Calculated properties

When hexagonal LiO (P63/mmc) (-1.5% biaxial strain in the (10-10) plane) is calculated with PBEsol, the atomic volume is 7.8 Å^3/atom. As measured, unstrained LiO (P63/mmc) has a volume of 8.47 Å³/atom (diffraction).
We ran MACE-MPA-0 (machine-learned potential) on AgGa2PSe2 (I-4m2) and found that its atomic volume is 24.1 Å^3/atom.
We ran PET-OMat-S (machine-learned potential) on ScRhInAl4 (P4/mmm, #123) and found that its atomic volume is 18.1 Å^3/atom.
When InGa7Se7S (P3m1, #156) (under 1.5 GPa) is calculated with rev-vdW-DF2, the atomic volume is 24.0 Å^3/atom.
When CoAl2 (Fm-3m, #225) is calculated with EAM (force field), the atomic volume is 16.8 Å^3/atom.
When LaSiO (R-3m, #166) is calculated with PBEsol, the atomic volume is 19.6 Å^3/atom.
When Ga3Al2PSb4 (R3m, #160) (uniaxial [11-20] strain of -1.2%) is calculated with PBEsol, the atomic volume is 27.0 Å^3/atom.
When Co2Pt2CuRu2 (Pm, #6) is calculated with PBEsol, the atomic volume is 12.9 Å^3/atom.
We ran PET-OMat-S (machine-learned potential) on Fe2Pd7 (P-62m, #189) and found that its atomic volume is 14.8 Å^3/atom.
We ran MACE-MPA-0 (machine-learned potential) on Ni5Co2Ag4 (Cm, #8) and found that its atomic volume is 13.6 Å^3/atom.
We ran PBEsol on YTiZr6 (P-6m2) and found that its atomic volume is 22.5 Å^3/atom.
When AuGe4 (Ccce, #68) is calculated with r2SCAN, the atomic volume is 19.0 Å^3/atom.
We ran EAM (force field) on L10 NiFe (uniaxial [100] strain of -1.5%) (remark: not the ground state) and found that its atomic volume is 10.3 Å^3/atom. Experimentally, unstrained NiFe (P4/mmm) has a volume of 11.49 Å³/atom (diffraction).
When Au3Cu (P21/m, #11) is calculated with r2SCAN, the atomic volume is 16.2 Å^3/atom. Experiment gives Au3Cu (Pm-3m) a volume of 17.07 Å³/atom (diffraction).
We ran PBEsol on MnCo2B4 (Immm, #71) and found that its atomic volume is 7.5 Å^3/atom.
We ran r2SCAN on Ba3FeNb2O9 (P-3m1) and found that its atomic volume is 13.7 Å^3/atom.
When SnS2 (R-3m, #166) (uniaxial [1-100] strain of +1.2%) is calculated with rev-vdW-DF2, the atomic volume is 23.6 Å^3/atom.
When C16H8F2N2O2 (P21/c, #14) is calculated with r2SCAN+D3(BJ), the atomic volume is 9.8 Å^3/atom. As measured, C16H8F2N2O2 (P21/c) has a volume of 10.04 Å³/atom (100 K, diffraction).
When Cd2HfZrN4 (P2/m, #10) is calculated with PET-OMAD-S (machine-learned potential), the atomic volume is 12.5 Å^3/atom.
When SiCl4 (I-43m, #217) (under 1.5 GPa) is calculated with HSE06+D3, the atomic volume is 29.0 Å^3/atom.
When Au2ZnSiSe2Te2 (C2) is calculated with PBEsol, the atomic volume is 25.8 Å^3/atom.
We ran PBEsol on PuMn2 (P63/mmc, #194) and found that its atomic volume is 14.3 Å^3/atom. When PuMn2 (Fd-3m) is measured, the volume is 16.14 Å³/atom (diffraction).
We ran mBEEF on RuFe2ZnC (P4/mmm, #123) (uniaxial [001] strain of +2.4%) and found that its atomic volume is 11.7 Å^3/atom.
We ran LDA on In3GaAs3Bi (Cm, #8) and found that its atomic volume is 28.0 Å^3/atom.